Calculated properties

| compound | space group | system | functional | result | observed |
|---|---|---|---|---|---|
| pyrargyrite (Ag3SbS3) | R3c | - | HSE06+D3(BJ) | calculated max. energy gap near E<sub>F</sub> 1.753 eV; calculated energy gap between occupied and unoccupied states 1.753 eV | band gap = 1.91 eV (single crystal, 300 K, optical absorption edge) |
| LiHS | Pmc21 | Br substituting for S (site 1 of 2), 1 in 8 | PBE0@PBE | calculated max. energy gap near E<sub>F</sub> 3.688 eV; calculated energy gap between occupied and unoccupied states 3.688 eV; total magnetic moment per cell 1 μB; maximum local spin moment 0.225 μB | - |